crystal & space group & case & functional & result & measured \\
\hline
Fe$_3$AlSi$_2$ & P4/mmm & - & r2SCAN & temperature coefficient of resistivity at 300 K 0.42 % per K; resistivity ρ at T = 77 K 0.52 uOhm cm; resistivity of a 8 nm nanowire along the most favorable of the three axes at 300 K 18 uOhm cm; electronic mean free path λ at T = 300 K weighted by contribution to the current 16 nm; τ$_{Drude}$ (300 K) 24 fs; electronic heat conductivity λ$_e$ at 300 K by the Wiedemann–Franz–Lorenz law 87 W m-1 K-1 & - \\
SrY2GeN4 & Cmcm & holes & r2SCAN+SOC & peak τ-scaled power factor σS²/τ at 300 K 22 ×10¹⁰ W/(m K² s); peak τ-scaled power factor σS²/τ at 600 K 38 ×10¹⁰ W/(m K² s); peak τ-scaled power factor σS²/τ at 900 K 48 ×10¹⁰ W/(m K² s) & - \\
NaScAs$_2$O$_7$ & C2 & - & HSE06 & high-frequency relative permittivity 2.97; optical refractive index 1.72; linear birefringence 0.025; below-bandgap Fresnel reflectance 0.071; electronic part of the polarisability (α$_{el}$) 13.6 Å³ per formula unit & - \\
cubic double perovskite Sr$_2$ZnWO$_6$ & - & p-type carriers & r2SCAN+SOC & Seebeck coefficient (1e+18 cm⁻³ doping, 300 K) 664 uV/K; Seebeck coefficient (1e+19 cm⁻³ doping, 300 K) 468 uV/K; Seebeck coefficient (1e+20 cm⁻³ doping, 300 K) 284 uV/K; Seebeck coefficient (1e+21 cm⁻³ doping, 300 K) 130 uV/K & - \\
A15 W & - & - & r2SCAN & free-carrier plasma frequency 4.4 eV; square root of the mean-square Fermi velocity 0.67 ×10⁶ m/s; Allen–Dynes logarithmically averaged phonon energy 18 meV; ħω̄_2 20 meV; product λ⟨ω²⟩ of electron-phonon coupling strength and mean-square phonon energy 87 meV²; phonon energy at which the cumulative electron-phonon coupling λ(ω) reaches half its total 18 meV & W (Im-3m): plasma energy = 6.2 eV (295 K, Drude fit) \\
YNi4As2 & P42/mnm & - & r2SCAN & average self-force constant of Y 141 N/m; average self-force constant of Ni 112 N/m; average self-force constant of As 183 N/m & - \\
Nb$_2$Co$_2$AlSb & I-42d & - & r2SCAN & elastic constant C$_{11}$ 326 GPa; elastic constant C$_{12}$ 99.0 GPa; elastic constant C$_{13}$ 97.4 GPa; elastic constant C$_{33}$ 318 GPa; elastic constant C$_{44}$ 85.0 GPa; elastic constant C$_{66}$ 86.2 GPa & - \\
Ca2WO5 & C2 & electrons & HSE06+SOC & Seebeck coefficient (1e+18 cm⁻³ doping, 600 K) -738 uV/K; Seebeck coefficient (1e+19 cm⁻³ doping, 600 K) -539 uV/K; Seebeck coefficient (1e+20 cm⁻³ doping, 600 K) -342 uV/K; Seebeck coefficient (1e+21 cm⁻³ doping, 600 K) -154 uV/K & - \\
D022 HfGa$_3$ & - & - & r2SCAN & average self-force constant of Hf 197 N/m; average self-force constant of Ga 98 N/m & - \\
ScCoB$_4$ & Pbam & - & r2SCAN & root-mean-square displacement of boron atoms along a at 298 K 0.057 angstrom; u$_{rms}$(B) along b at 298 K 0.057 angstrom; root-mean-square displacement of boron along the c axis at 298 K 0.067 angstrom & - \\
SrCrSeO6 & C2 & - & r2SCAN and HSE06 & elastic constant C$_{44}$ 41.6 GPa; elastic constant C$_{55}$ 46.0 GPa; elastic constant C$_{66}$ 51.1 GPa; elastic constant C$_{15}$ 21.6 GPa; elastic constant C$_{25}$ -20.7 GPa; elastic constant C$_{35}$ 2.9 GPa & - \\
W$_3$MoTe$_6$Se$_2$ & P-6m2 & absolute temperature 300 K & r2SCAN+rVV10 & a-axis κ$_{ph}$ within one 100 nm crystallite 14 W m-1 K-1; lattice contribution to the thermal conductivity along b within one grain of size 100 nm 14 W m-1 K-1; c-axis κ$_{ph}$ within one 100 nm crystallite 0.34 W m-1 K-1 & - \\